formula & space group & system & functional & remark & volume [Å3/atom] & observed \\
\hline
AgCu3O2 (silver copper oxide) & R-3m, #166 & - & GGA-PBE & - & 14.8 & - \\
Mn-Zn compound MnZn & Pm-3m, #221 & - & r2SCAN meta-GGA & doubtful & 14.3 & volume 14.47 Å³/atom (diffraction) \\
ordered Si0.5Ge0.25Sn0.25 & R3m, #160 & - & PET-OMat-S (machine-learned potential) & - & 24.7 & - \\
In2GaYN4 (indium gallium yttrium nitride) & Pm, #6 & +2% [001] uniaxial strain & GGA-PBEsol & - & 14.9 & - \\
YSi2NbO8 & I-4, #82 & - & SevenNet-0+D3(BJ) (machine-learned potential) & - & 10.1 & - \\
titanium monoxide & Fm-3m, #225 & - & r2SCAN meta-GGA & - & 9.7 & volume 9.11 Å³/atom (diffraction) \\
lanthanum aluminate & P3m1, #156 & - & PW91 & - & 13.7 & LaAlO3 (Pm-3m): volume 11.11 Å³/atom (diffraction) \\
W2MoO9 (tungsten molybdenum oxide) & Cmmm, #65 & biaxially strained by +2% in the (010) plane & GGA-PBE & - & 15.8 & - \\
Ge3C & P3m1, #156 & - & GGA-PBE & - & 17.8 & - \\
Pb3GeSn2 & P3m1 & at 4 GPa & GGA-PBE & - & 34.1 & - \\
GeHfO4 & P312, #149 & - & MACE-MPA-0+D3(BJ) (machine-learned potential) & doubtful: it relaxed to a cell whose proportions differ from the given one's by over 8% & 22.9 & GeHfO4 (I41/a): volume 10.34 Å³/atom (diffraction) \\
matlockite-type CaFCl & - & at 2.5 gigapascals & GGA-PBEsol & - & 16.1 & CaFCl (P4/nmm) at ambient pressure: volume 17.23 Å³/atom (diffraction) \\
CoNiGeSi & Pmn21, #31 & +1.2% [010] uniaxial strain & DFT-LDA & - & 12.0 & - \\
NaLiPNbS6 & R3 & - & GGA-PBE & - & 24.5 & - \\
rocksalt aluminum phosphide & Fm-3m, #225 & - & GFN1-xTB (tight binding) & - & 17.4 & - \\
Pt6GeSi2 & P-6, #174 & at 9 gigapascals & GGA-PBEsol & - & 14.1 & - \\